DFT results

LiAgPb$_2$Te$_2$F$_2$ (P$\bar{4}$m2, tetragonal) by DFT (PBEsol) => electron effective mass 0.24 m_e
brookite titanium dioxide (Pbca, orthorhombic), ε_[100] = -0.75%, uniaxial by rigid-ion Morse (force field) => energy relative to the unstrained cell 0.509 meV/atom, uniaxial stress, positive in tension -1.904 GPa
tetragonal strontium titanate (I4/mcm, tetragonal) by hybrid DFT (HSE06) => calculated band gap 3.4 eV [experimental value: band gap = 3.26 eV (perovskite, single crystal, 3 K, optical absorption)]
Mo$_3$Pt$_{12}$Al (P4/mmm, tetragonal) by HISS => calculated band gap 0.0 eV